First-principles data

MACE-MPA-0 (machine-learned potential) predicts that LaYScAlO₆ (I-4, tetragonal) has a mean atomic volume of 12 Å³ per atom.

RPBE predicts that WMoSi₄ (C2/m, monoclinic) has a mean atomic volume of 14 Å³ per atom.

GGA-PBE gives wurtzite GaN (P63mc) a mean atomic volume of 12 Å³ per atom. Experimentally, it has a volume of 11.52 Å³/atom (diffraction).

GGA-PBEsol predicts that PtAuSn3Ge5 (P1) has a mean atomic volume of 20 Å³ per atom.

DFT-LDA gives B12AsP (R3m) a mean atomic volume of 9 Å³ per atom.

GGA-PBE gives tetragonal GeO₂ a mean atomic volume of 10 Å³ per atom. In the lab, it shows a volume of 9.26 Å³/atom (diffraction).

PET-MAD-S 1.6 (machine-learned potential) predicts that VMoGe4 (P21/m) has a mean atomic volume of 15 Å³ per atom.

PET-MAD-S 1.6 (machine-learned potential) gives ZrPtGe₂ (Pmn2₁, orthorhombic) a mean atomic volume of 18 Å³ per atom.

GGA-PBEsol gives Hf3SnO8 (Fmm2) (remark: doubtful: the cell's symmetry or starting geometry may have kept it from a lower structure) a mean atomic volume of 11 Å³ per atom.

MACE-MPA-0 (machine-learned potential) predicts that MgCdSn₂O₆ (Cm, monoclinic) has a mean atomic volume of 14 Å³ per atom.

GGA-PBE gives Ag₂In (R-3m, rhombohedral) a mean atomic volume of 20 Å³ per atom.

MACE-MPA-0 (machine-learned potential) predicts that Heusler VCo₂Sn has a mean atomic volume of 13 Å³ per atom. Experimentally, it has a volume of 13.46 Å³/atom (diffraction).

r²SCAN gives HgZn₃Te₂Se₂ (Cm, monoclinic) a mean atomic volume of 27 Å³ per atom.

GGA-PBEsol gives InAlP₂ (Pmc2₁, orthorhombic) a mean atomic volume of 23 Å³ per atom.

GGA-PBEsol gives CuYOS (R3m) a mean atomic volume of 16 Å³ per atom.

GGA-PBEsol gives ZnPb3 (Pm-3m) a mean atomic volume of 27 Å³ per atom.